Calculated properties

Compound, Symmetry, Case, Method, Atomic volume [Å³/atom], experiment
tetragonal Be₂Cl₃F, #142, -, DFT (PBEsol), 22.6, -
cubic LiCdAl₃As₄, #215, -, r2SCAN+rVV10, 22.0, -
orthorhombic MgSnSe₃, #70, -, r2SCAN+rVV10, 24.9, -
4H-Ag, -, -, r2SCAN+rVV10, 16.9, volume = 18.04 Å³/atom (diffraction)
Cs2TiTe3, Cmcm, -, r2SCAN+rVV10, 41.6, -
Ag7HgMnGa7O8S8, P1, -, r2SCANh, 19.1, -
Zn5Ga10Ge5As4P16, I-4, -, DFT (r2SCAN), 20.6, -
rhombohedral Lu₃HfCo₇Ga, #160, -, DFT (r2SCAN), 14.7, -
orthorhombic Ba₃AlO, #74, -, SCAN, 32.5, -
Mg3Ta3N7, R3, -, hybrid DFT (HSE06), 11.1, -
trigonal In₇As₅Te₃, #156, -, r2SCAN+rVV10, 30.6, -
tetragonal Mn₄VN₅, #87, -, DFT (r2SCAN), 9.2, -
tetragonal BaSnF₄, -, -, r2SCAN+U, 17.4, -
orthorhombic La₃Si₄, #71, -, DFT (r2SCAN), 24.0, -
cubic TbYPt₆, #225, -, r2SCAN+rVV10, 17.0, -
beta-HfNBr, #166, -, r2SCAN+rVV10, 18.3, HfNBr (Pmmn): volume = 21.12 Å³/atom (diffraction)
La3BiS6, P21/m, -, DFT (r2SCAN), 25.8, -
hexagonal Zr₃O, #180, NM calculation, DFT (r2SCAN), 18.0, Zr3O (R-3c): volume = 17.83 Å³/atom (diffraction)
orthorhombic La₉Rh₂Te₇, #71, -, r2SCAN+rVV10, 32.5, -
tetragonal MgBe₁₀C₄N₂, #115, -, DFT (r2SCAN), 7.3, -
hexagonal Zn₃Ga, #194, -, DFT (r2SCAN), 15.6, -
trigonal Ba₃H₂Si₂O₆, #164, -, r2SCAN+rVV10, 16.0, -
monoclinic WAs₂O₇, #4, -, r2SCAN+U, 15.3, -
chalcopyrite MgGeP₂, -, -, DFT (r2SCAN), 22.0, -